## tetragonal Ca$_2$TiSnO$_6$ in #123
PBE results
cell volume per atom: 12.5 Å³/atom

## rhombohedral MgSiO$_3$ in #155, +2.4% strain along the [1$\bar{1}$00] axis, no transverse cell relaxation
PBE results
average nearest-neighbor distance: 1.860 Å
minimum first-shell distance around Si: 1.816 Å
distance from Si to its farthest first-shell neighbor: 1.855 Å

## tetragonal LaPtAl$_3$ in #107
r2SCAN results
DOS near E$_F$ (about ±0.2 eV): 0.461 states/eV per atom

## hexagonal KAs$_4$O$_6$I in #191, under biaxial strain of +1.5% in the (0001) plane
HSE06@PBE results
calculated electronic band gap: 3.08 eV

## alpha-Cr$_2$O$_3$, under biaxial strain of +0.5% in the (11$\bar{2}$0) plane
PBE results
calculated E$_g$^dir: 1.816 eV
observed: Cr2O3 (corundum, R-3c): smallest direct gap = 3.2 eV (film, 300 K, UV-Vis-IR absorption)

## PbZnSnS4 in R3m
PBE+D3(BJ) results
heat of formation: -0.48 eV/atom

## wurtzite CdTe in #186
PW91 results
orientationally averaged effective hole mass (harmonic average): 0.165 m0
observed: CdTe (zincblende, F-43m): hole mass = 0.66 m_e (77 K)

## trigonal CrTiNbN$_3$ in #164, +3.6% strain along the [0001] axis, no transverse cell relaxation
PBEsol results
DOS near E$_F$ (about ±0.4 eV): 0.495 states/eV per atom
spin polarisation near the Fermi level: 8.96 %
highest spin moment of any atom: 2.305 Bohr magnetons
applied uniaxial stress (σ > 0 for tension): 13.69 GPa